DFT results

Task: estimate the PBE+D4 result for InAl₃N₄ (P3m1) (under 2 GPa).
Answer: calculated band gap 1.47 eV

Q: What does DFT-PBEsol give for LaPd2Ge2 (I4/mmm) (+1% uniaxial strain along [100])?
A: The calculated band gap is 0.00 eV.
Experimentally, unstrained LaPd2Ge2 (I4/mmm) has a band gap of 0 eV (a metal, no gap).

Q: What does PBE0@PBE give for In₂SeS (P6̄m2) (+1% (0001) biaxial strain)?
A: The calculated band gap is 1.74 eV.

Q: What does HSE06@PBE give for PtH₄ (I4₁md) (-2% (001) biaxial strain)?
A: The calculated band gap is 2.87 eV.

Task: estimate the HSE06@PBE result for stishovite (SiO₂) (P4₂/mnm) (under 4 GPa).
Answer: calculated band gap 7.77 eV
When SiO2 (P42/mnm) at ambient pressure is measured, the optical gap is 8.75 eV (single crystal, 290 K, optical absorption threshold).

Task: estimate the PBEsol+D3(BJ) result for Cd3Se2Te (P3m1) (remark: doubtful: the gap is so narrow that the bands may be crossed or inverted).
Answer: calculated band gap 0.13 eV

Task: estimate the WC result for V2WCN2 (Amm2).
Answer: calculated band gap 0.00 eV

Task: estimate the HSEsol result for wurtzite AlSb (P63mc).
Answer: calculated band gap 1.59 eV
Experimentally, AlSb (zincblende, F-43m) has a band gap of 1.58 eV (300 K).

Task: estimate the r2SCAN0 result for GeSiO4 (Cmmm) (+1% uniaxial strain along [010]).
Answer: calculated band gap 6.31 eV

Q: What does hybrid DFT (HSE06) give for a 2D sheet of Bi₂S₃?
A: The calculated band gap is 2.20 eV.

Task: estimate the B3LYP+D3(BJ)-ATM result for GaAlAs₂ (Pmn2₁).
Answer: calculated band gap 1.99 eV

Q: What does GLLB-SC give for a 2D sheet of Zr₃S₂Se₄?
A: The calculated band gap is 1.50 eV.

Q: What does HSE06@PBE give for WMoO6 (Pm)?
A: The calculated band gap is 2.96 eV.

Task: estimate the PBE0@PBE result for KLiO8Br2 (R-3m) (at 5 GPa).
Answer: calculated band gap 5.80 eV

Task: estimate the DFT (LDA) result for MnO₂ (Fm3̄m).
Answer: calculated band gap 0.00 eV
Experimentally, MnO2 (β, P42/mnm) has a band gap of 0.26 eV.

Task: estimate the rSCAN result for Al2AsP (R3m).
Answer: calculated band gap 1.71 eV

Task: estimate the LAK result for BaPbHf₂O₆ (P4/mmm).
Answer: calculated band gap 4.07 eV

Task: estimate the revPBE result for Ag₂PbSiO₄ (P3̄m1) (under 4 GPa).
Answer: calculated band gap 0.00 eV

Q: What does DFT-PBEsol give for Nb2RuCu (P4/mmm) (-1% uniaxial strain along [001])?
A: The calculated band gap is 0.00 eV.

Task: estimate the HSE06@PBE result for LiBO2 (I-42d) (-1% uniaxial strain along [001]).
Answer: calculated band gap 9.24 eV
When unstrained LiBO2 (P21/c) is measured, the optical gap is 7.56 eV (vacuum-UV transmission cutoff).

Task: estimate the PW91 result for Pb₂SnCd₂Se₅ (R3m) (lattice parameters set to Pb₂SnCd₂S₅ values) (remark: doubtful: the gap is so narrow that the bands may be crossed or inverted).
Answer: calculated band gap 0.14 eV

Q: What does DFT-PBE give for HfZrPd₂Al₂ (P6̄2m)?
A: The calculated band gap is 0.00 eV.

Q: What does AM05 give for SnSi₄Ge₅ (I4̄) (uniaxial strain ∥ [001]: +0.5%)?
A: The calculated band gap is 0.60 eV.

Q: What does hybrid DFT (HSE06) give for W₂MoSi₆ (C222) (uniaxial strain ∥ [001]: -1.5%)?
A: The calculated band gap is 0.28 eV.